Computed values

DFT-r2SCAN predicts that Ta2AlN3 (Immm) (at 8 GPa) has a D(E) averaged from about 0.2 eV below to about 0.2 eV above EF of 0.246 states/eV per atom. DFT-PBE gives AlW2N3 (#71) (under 12 GPa) a cell volume per atom of 9.2 Å^3/atom. WC predicts that Fe3GaC (Pm-3m) (spins ferromagnetic) (remark: doubtful: it includes the strain energy of another functional's geometry) has a formation energy per atom of -0.10 eV/atom. DFT-r2SCAN gives Hf5Ga3 (P63/mcm) (-2.4% biaxial strain in the (0001) plane) a lattice parameter a of 7.752 Å, a c of 5.758 Å, a crystal density of 12.21 g cm⁻³, an average nearest-neighbor distance of 2.701 Å, a shortest center-to-vertex distance in the Ga coordination polyhedron of 2.674 Å and a distance from gallium to the furthest atom in its first coordination sphere of 3.308 Å. When unstrained Hf5Ga3 (P63/mcm) is measured, a = 7.962, c = 5.677 Å (diffraction). BLYP gives AlMn2VO6 (#146) (remark: not the ground state; doubtful: it includes the strain energy of another functional's geometry) a formation energy per atom of -2.41 eV/atom. rSCAN gives Zn3Ti2Sb4 (#215) (under 1 GPa) a D(E) averaged from about 0.2 eV below to about 0.2 eV above EF of 0.384 states/eV per atom, a spin polarization P close to the Fermi level of 87.54 % and a maximum spin magnetic moment on a single atom of 1.245 μB. DFT-PBE predicts that Sn2Cd3Pt3 (#25) ((001) plane strained biaxially by +1%) has a lattice parameter a of 3.463 Å, a lattice parameter b of 8.300 Å, a c of 5.959 Å, a crystal density of 11.24 g cm⁻³, an average nearest-neighbor distance of 2.738 Å and a shortest center-to-vertex distance in the Pt coordination polyhedron of 2.648 Å. DFT-PBEsol gives Cu2MoTi (#99) a formation energy per atom of 0.09 eV/atom. WC predicts that LiCl (#221) has a ΔE relative to the B1 phase of 259.6 meV atom⁻¹. DFT (LDA) gives Sn4S3Se5 (#156) a formation energy per atom of -0.26 eV/atom. DFT-PBE gives WO3 (#129) a Hill shear modulus of 91.84 GPa, a Young's modulus E in the Hill approximation of 229.5 GPa, a single-crystal elastic constant C11 of 339.6 GPa, a single-crystal elastic constant C12 of 189.1 GPa and a single-crystal elastic constant C13 of 82.85 GPa. DFT-PBE gives ZrPt2CoSi4 (Pm) a formation energy per atom of -0.55 eV/atom. SevenNet-l3i5 (machine-learned potential) gives FeTiLa2S6 (#225) a lowest ω_opt(Γ) (< 0 if imaginary) of -151.8 1/cm. DFT (LDA) gives GaAlP2 (P-4m2) (+2% biaxial strain in the (001) plane) a strain energy of 6.632 meV atom⁻¹ and a ⟨σ∥⟩ (tension positive) of 2.589 GPa. DFT (LDA) predicts that Mo3WTe8 (#25) (remark: doubtful) has an electron band mass of 0.49 m_0. TPSS gives SnTi2PbO6 (#123) (under 3 GPa) (remark: doubtful) an electron band mass of 0.65 m_0.